Simulation summary

PET-OMat-S (machine-learned potential) run on rhombohedral CoMnLa2O6 finished: volume = 12.1 Å³/atom
GGA-PBE run on SnIn in Cmme, #67, pressurized to 1.5 GPa finished: longest distance from In to its first shell of neighbours = 3.469 Å, change in volume = -3.506 %
MACE-MPA-0 (machine-learned potential) run on NbTe4 in P4/mcc, #124 finished: volume = 29.5 Å³/atom; vs lab value: volume 27.67 Å³/atom (diffraction)
MACE-MPA-0 (machine-learned potential) run on InAlP2 in P-4m2 finished: elastic constant C44 = 52.15 GPa